At the PBE level, monoclinic Pt7NiGe3Si5 (Pm, No. 6) (ε_biax = -1.2% in the (001) plane) shows a density of states within about 0.4 eV of the Fermi level of 0.288 states/eV per atom.
According to PBE, tetragonal SrSnO2 (P4mm, No. 99) (remark: doubtful) has a hole mass (harmonic mean over directions) of 0.682 m_e.
According to HSE06@PBE, rhombohedral ordered Hf0.5Zr0.5O2 (R-3m, No. 166) (at a pressure of 3 GPa) has a calculated smallest direct gap of 5.591 eV.
At the GFN1-xTB (tight binding) level, SiGe (P1) shows a calculated band gap of 0.00 eV. When Si0.5Ge0.5 (alloy, amorphous) is measured, the optical gap is 1.43 eV (film, hydrogenated a-Si,Ge:H, about 50 at.% Ge, magnetron sputtered, Tauc plot).
According to PBEsol, TiN (ε_biax = -1.5% in the (001) plane) has a volume of 9.1 Å³/atom. In the lab, unstrained TiN (Fm-3m) shows a volume of 9.51 Å³/atom (diffraction).
According to LDA, trigonal ordered In0.25Ga0.75Se (P3m1, No. 156) has a mean electron effective mass of 0.07 m_e.
At the Tersoff (force field) level, BC8 Ge (ε_biax = -1.5% in the (110) plane) shows an energy relative to the unstrained cell of 4.021 meV/atom and a mean in-plane stress, positive in tension of -2.076 GPa.
At the PBEsol level, SiC (Pnnm) (remark: doubtful: the gap is so narrow that the bands may be crossed or inverted) shows a calculated band gap of 0.14 eV. In the lab, SiC (phase not stated) shows a band gap of 2.3 eV (298 K, one of two polymorphs).
At the PBEsol level, monoclinic ordered PdGe0.5Si0.5 (P21/m, No. 11) shows a density of 8.566 g/cm³, a mean distance to the nearest neighbour of 2.452 Å, a lattice constant a of 5.659 Å, a lattice constant b of 3.467 Å, a lattice constant c of 6.197 Å and a β of the conventional cell of 90.09 °.
At the PBE level, rock salt HfC shows a density of states at the Fermi level of 0.139 states/eV per atom.
At the PBEsol level, cubic C (Fd-3m, No. 227) (ε_biax = +2% in the (001) plane) (remark: without LO-TO splitting) shows a highest zone-center phonon frequency of 1273 cm-1. In experiments on unstrained C (diamond, Fd-3m), the highest zone-centre phonon is 1332 cm⁻¹ (single crystal, Raman).
At the PBEsol level, orthorhombic Pb2TiSnO6 (Pmm2, No. 25) shows a volume of 13.2 Å³/atom.
According to mBJ, beta-quartz GeO2 (P6222) (remark: doubtful) has a hole mass (harmonic mean over directions) of 4.767 m_e.
At the WC level, stannite-type Cu2ZnGeTe4 (ε_biax = +2.4% in the (001) plane) (remark: doubtful) shows a density of states within about 0.2 eV of the Fermi level of 0.089 states/eV per atom.
At the r2SCAN level, half-Heusler ScPdSb shows a volume of 21.3 Å³/atom.
According to revPBE+D3(BJ), tetragonal SrFCl (P4/nmm, No. 129) has a bulk modulus of 47 GPa. As measured, SrFCl (P4/nmm) has a bulk modulus of 53.7 GPa.